Calculated properties

Tersoff (force field) run on monoclinic SiO2 (space group C2/c), +1.6% biaxial strain in the (010) plane finished: volume = 16.3 Å³/atom [expt.: unstrained SiO2 (C2/c): volume 17.22 Å³/atom (diffraction)]
CHGNet 0.3.0 (machine-learned potential) run on α-Cr2O3, +1.5% uniaxial strain along [11-20] finished: volume = 10.3 Å³/atom [expt.: unstrained Cr2O3 (R-3c): volume 9.64 Å³/atom (298 K, diffraction)]
DFT (PBEsol) run on rock-salt MoN finished: volume = 9.9 Å³/atom [expt.: MoN (P63mc): volume 10.01 Å³/atom (diffraction)]
DFT (PBEsol) run on orthorhombic Pb3S2Se (space group Immm), -1.5% uniaxial strain along [100] finished: volume = 26.5 Å³/atom
DFT-LDA run on bcc Ni finished: volume = 10.1 Å³/atom [expt.: Ni (Fm-3m): volume 10.94 Å³/atom (293 K, diffraction)]
MACE-MPA-0 (machine-learned potential) run on fcc Sn finished: volume = 27.5 Å³/atom [expt.: Sn (I41/amd): volume 27.06 Å³/atom (298 K, diffraction)]
rigid-ion Morse (force field) run on orthorhombic ordered Zr0.5Ti0.5O2 (space group P21212) finished: volume = 11.5 Å³/atom
DFT (PBEsol) run on rhombohedral TaSiGe2 (space group R3m) finished: volume = 22.6 Å³/atom